Calculated properties

compound, symmetry, system, experiment, method, remark, result
YLuSi₂O₇, C2, -, -, HSE06@PBE, -, computed VBM–CBM gap 6.64 eV
InSb, Cmcm, -, -, r2SCAN+SOC, -, density of states within about 0.4 eV of the Fermi energy 0.368 states/eV per atom
InGaN₂, P3m1, -, "In0.5Ga0.5N (alloy, wurtzite, P63mc): band gap 1.75 eV (film, 295 K, optical absorption)", HSE06@PBE, -, computed Eg^dir 1.358 eV
Ta₂MoCo, Fm-3m, "(1 1 0) slab, 4.4 Å thick layer", -, PBEsol, -, computed VBM–CBM gap 0.00 eV
YInSc₂AlGaN₆, C2, -, -, PBE, -, mean separation ⟨d⟩ between gallium and its 6 closest neighbors 2.256 angstrom
AlIn₃P₄, P-43m, "neutral P-on-In antisite defect (P_{In}), 32-atom cell, μi = μi(pure element)", -, PBE, -, energy of formation 2.24 eV
PtNiSi2, P4mm, "(110) surface, 9.2 Å film", -, LDA, -, WF 5.11 eV
Au₂P₃, C2/m, -, -, HSE06, doubtful: the gap is so narrow that the bands may be crossed or inverted, computed VBM–CBM gap 0.10 eV
B2 SrCd, -, -, -, PBEsol+SOC, -, density of states within about 0.4 eV of the Fermi energy 0.736 states/eV per atom
ReRuB₄, P-6m2, -, -, PBEsol, -, density of states within about 0.4 eV of the Fermi energy 0.197 states/eV per atom
CdSnO3, C2/m, "(100) surface, 5.8 Å film", -, optB88-vdW, -, electron affinity χ 6.09 eV
Ca₂SnGe, -, "(010) surface slab, thickness t ≈ 9 Å (ordered-cell indices), Li substitution at the outermost Ca sites", -, HSE06, -, computed VBM–CBM gap 0.00 eV
Sc₂SeTe₂, R-3m, "2D sheet, number of layers: 2", -, LDA (VWN), -, density of states within about 0.2 eV of the Fermi energy 0.128 states/eV per atom
cadmium chloride, -, "2D sheet, biaxial strain ε∥ = +0.8%", -, PBE+D4, -, E_vac − E_VBM 8.06 eV
WTiC₂, R-3m, "neutral Ti vacancy defect (Vac_{Ti}), 28-atom cell, μi = μi(pure element)", -, SevenNet-0 (machine-learned potential), -, energy of formation 5.44 eV
NbSe2, P63/mmc, "sheet, 2 layers", -, LDA (VWN), -, density of states within about 0.2 eV of the Fermi energy 0.864 states/eV per atom